First-principles data

(110) tetragonal CoPtNi2 surface [P4mm], 7.4 Å film / EAM (force field) / E_surf: 2.3 J/m^2
monoclinic Ba8RhPtAg2 [P2/m], neutral Rh-on-Ag antisite, 24-atom cell, from the pure elements / GGA-PBEsol / energy of formation: 0.1 eV
Cs2Ni3S4 [Fmmm] / GGA-PBEsol / formation enthalpy: -0.8 eV per atom
(10-10) hexagonal Ti2Si surface [P-62m], 17.7 Å film / HSE (remark: doubtful: it includes the strain energy of another functional's geometry) / E_surf: 2.6 J/m^2
(110) orthorhombic Ag2HgGeS2Se2 surface [Fmm2], 5.8 Å film / HSE / E_vac − E_CBM: 4.3 eV
NbMo4 [I4/m], Hf substituting for Nb, 1 in 5 / HSE / D(E) averaged from about 0.4 eV below to about 0.4 eV above E_F: 0.429 states/eV per atom
BeZn2Te3, (100) film, about 8 Å thick ({110} on the underlying cubic axes), with S for the outermost Te / HISS / E_vac − E_CBM: 3.4 eV
rhombohedral TiNb3C2N2 [R3m], substitutional O impurity at the C site (next to 3 Nb and 3 Ti), 1 in 8 / DFT-LDA (remark: doubtful: it includes the strain energy of another functional's geometry) / substitutional energy: -3.5 eV
trigonal TaSn4S7Se3 [P3m1], neutral S interstitial, 45-atom cell, from the pure elements / DFT-LDA (remark: doubtful: it includes the strain energy of another functional's geometry) / energy of formation: 1.0 eV
tetragonal Ti4AgAl5 [P4/mmm] / HSE / D(E) averaged from about 0.4 eV below to about 0.4 eV above E_F: 0.472 states/eV per atom
monoclinic Na2Li2MgZnTe4 [Cm] / DFT-LDA (remark: doubtful: it includes the strain energy of another functional's geometry) / ΔE_mix vs. P3m1 NaLiZnTe2 and P3m1 NaLiMgTe2: 2.305 meV/atom
monoclinic SrMgZn3O5 [Cm] / rigid-ion Morse (force field) / V/N: 11 Å³ per atom
monoclinic Hf4TiVN4 [Cm] / optB88-vdW (remark: doubtful: it includes the strain energy of another functional's geometry) / formation enthalpy: -1.7 eV per atom
(001) orthorhombic HfNb2Sb surface [Cmcm], 7.1 Å film / HISS / D(E) averaged from about 0.2 eV below to about 0.2 eV above E_F: 0.624 states/eV per atom
(10-11) rhombohedral Pd3S2 surface [R32], 13.1 Å film / r²SCAN / calculated band-gap energy: 0.0 eV
SrO4Cl2 [Ccce] / rev-vdW-DF2 / V/N: 16 Å³ per atom; vs measured: volume 16.28 Å³/atom (293 K, diffraction)